- CdSnSeTe in P3m1: LDA frequency of the lowest Γ-point optical mode (negative values denote imaginary frequencies) 46.74 1/cm
- SrGaGeH in P3m1: GGA-PBE calculated E_g 0.3 eV
- zinc-blende cadmium telluride in F-43m, +2.4% biaxial strain parallel to (001), zero out-of-plane strain: GGA-PBE average electron effective mass 0.04 m_e; vs observed: unstrained CdTe (F-43m): electron mass = 0.11 m_e (298 K)
- TaMoN2 in P-6m2: PET-OMat-S (machine-learned potential) (remark: without LO-TO splitting) highest phonon wavenumber at q = 0 (without LO–TO splitting) 603 1/cm
- TiP in P63/mmc: GGA-PBE (remark: doubtful) mean magnitude of the group velocity on the Fermi surface 3.246 10⁵ m/s
- zinc-blende aluminum arsenide: GFN1-xTB (tight binding) atomic volume 22 Å3/atom; vs observed: volume = 22.67 Å³/atom (diffraction)
- Mo3Ag in Pm-3m, at the lattice parameters of Mo3Ni: WC DOS within ~0.2 eV of E_F 0.549 states/eV per atom, mean magnitude of the group velocity on the Fermi surface 6.951 10⁵ m/s
- NiRu2Ga3 in P-3m1: LDA (remark: doubtful: it includes the strain energy of another functional's geometry) formation energy referenced to the Pm-3m phases of RuGa and NiGa -36.45 meV/atom
- YAg2Sn in Fm-3m: GGA-PBEsol density ρ 8.530 g/cm³, average nearest-neighbour interatomic distance 2.991 Å, lattice parameter a 6.908 Å, average distance from the Ag site to its 8 nearest neighbors 2.991 Å
- TaNb2C3 in P-3m1: AM05 DOS within ~0.2 eV of E_F 0.335 states/eV per atom
- ordered Sc0.5Al0.5N in R-3m: GGA-PBEsol ΔH_f -1.7 eV atom⁻¹
- MoAu in Pm-3m: GGA-PBEsol DOS within ~0.4 eV of E_F 1.376 states/eV per atom, maximum zone-centre vibrational frequency of the computational cell 121.5 1/cm, ΔH_mix from the Im-3m end members Mo and Au 554.5 meV/atom